Computed values

At the PET-OMAD-S (machine-learned potential) level, InCaCl<sub>3</sub> (space group R3m) (remark: without LO-TO splitting) shows a highest Γ-point phonon frequency of 265 cm⁻¹.
At the MACE-MPA-0 (machine-learned potential) level, Sr2IrCd2 (space group C2/m) (remark: without LO-TO splitting) shows a highest Γ-point phonon frequency of 144 cm⁻¹.
At the SevenNet-0 (machine-learned potential) level, CdIr<sub>7</sub> (space group Fm-3m) (remark: without LO-TO splitting) shows a highest Γ-point phonon frequency of 176 cm⁻¹.
At the SevenNet-l3i5+D3(BJ) (machine-learned potential) level, C24H15F6O8BiS8 (space group P-1) (remark: without LO-TO splitting) shows a highest Γ-point phonon frequency of 3170 cm⁻¹.
At the DFT (PBEsol) level, Al<sub>3</sub>CoNi<sub>2</sub> (space group P3m1) (remark: without LO-TO splitting) shows a highest Γ-point phonon frequency of 365 cm⁻¹.
According to DFT (PBEsol), NiTa<sub>5</sub> (space group P4/mmm) (remark: without LO-TO splitting) has a highest Γ-point phonon frequency of 185 cm⁻¹.
At the MACE-MPA-0 (machine-learned potential) level, Nb<sub>2</sub>BaNa<sub>2</sub>O<sub>7</sub> (space group I4/mmm) (remark: without LO-TO splitting) shows a highest Γ-point phonon frequency of 813 cm⁻¹.
At the rev-vdW-DF2 level, SnTiBr6 (space group C2/m) (remark: without LO-TO splitting) shows a highest Γ-point phonon frequency of 234 cm⁻¹.
At the DFT (PBEsol) level, Sn<sub>2</sub>CuAg<sub>2</sub> (space group I4mm) (remark: without LO-TO splitting) shows a highest Γ-point phonon frequency of 164 cm⁻¹.
At the r2SCAN meta-GGA level, MoSiC<sub>2</sub> (space group P-4m2) (external pressure of 2.5 GPa) (remark: without LO-TO splitting) shows a highest Γ-point phonon frequency of 715 cm⁻¹.
At the HSE06+D3(BJ) level, C3H5AuClN (space group P21/m) (remark: without LO-TO splitting) shows a highest Γ-point phonon frequency of 3167 cm⁻¹.
At the PET-OMat-S (machine-learned potential) level, NbTiSb (space group P4/nmm) (remark: without LO-TO splitting) shows a highest Γ-point phonon frequency of 256 cm⁻¹.
At the PET-OMAD-S (machine-learned potential) level, TlLiKP (space group R3m) (remark: without LO-TO splitting) shows a highest Γ-point phonon frequency of 404 cm⁻¹.
According to DFT-LDA, CO2 (space group P42/mnm) (at 2 GPa) (remark: without LO-TO splitting) has a highest Γ-point phonon frequency of 2396 cm⁻¹. As measured, CO2 (alpha-CO2 (cubic), Pa-3) has a highest zone-centre phonon of 2344 cm⁻¹ (film, 65 K, infrared transmission spectroscopy).
At the SevenNet-l3i5 (machine-learned potential) level, Zn<sub>3</sub>Cu<sub>2</sub>Pt<sub>3</sub> (space group Immm) (remark: without LO-TO splitting) shows a highest Γ-point phonon frequency of 220 cm⁻¹.
At the MACE-MPA-0 (machine-learned potential) level, MnIr2Al3 (space group P4/mmm) (remark: without LO-TO splitting) shows a highest Γ-point phonon frequency of 345 cm⁻¹.
At the MACE-MPA-0 (machine-learned potential) level, BaCu2GeS4 (space group I-42m) (remark: without LO-TO splitting) shows a highest Γ-point phonon frequency of 355 cm⁻¹.
At the r2SCAN+rVV10 level, C<sub>15</sub>Bi<sub>2</sub>O<sub>15</sub>W<sub>3</sub> (space group P-1) (external pressure of 2 GPa) (remark: without LO-TO splitting) shows a highest Γ-point phonon frequency of 2137 cm⁻¹.
According to rVV10, C<sub>20</sub>H<sub>18</sub>N<sub>4</sub> (space group P-1) (remark: without LO-TO splitting) has a highest Γ-point phonon frequency of 3118 cm⁻¹.
According to SevenNet-l3i5 (machine-learned potential), LiNa<sub>2</sub>SbTe<sub>4</sub> (space group I-4) (remark: without LO-TO splitting) has a highest Γ-point phonon frequency of 285 cm⁻¹.
According to MACE-MPA-0 (machine-learned potential), Co<sub>3</sub>IrRu<sub>3</sub> (space group R3m) (remark: without LO-TO splitting) has a highest Γ-point phonon frequency of 224 cm⁻¹.
At the AM05 level, HfAg<sub>3</sub>KTe<sub>4</sub> (space group P-43m) (remark: without LO-TO splitting) shows a highest Γ-point phonon frequency of 210 cm⁻¹.
According to MACE-MPA-0 (machine-learned potential), MgTa<sub>3</sub>N (space group Cmcm) (remark: without LO-TO splitting) has a highest Γ-point phonon frequency of 462 cm⁻¹.
At the DFT (PBEsol) level, NiZnN (space group P4/mmm) (remark: without LO-TO splitting) shows a highest Γ-point phonon frequency of 822 cm⁻¹.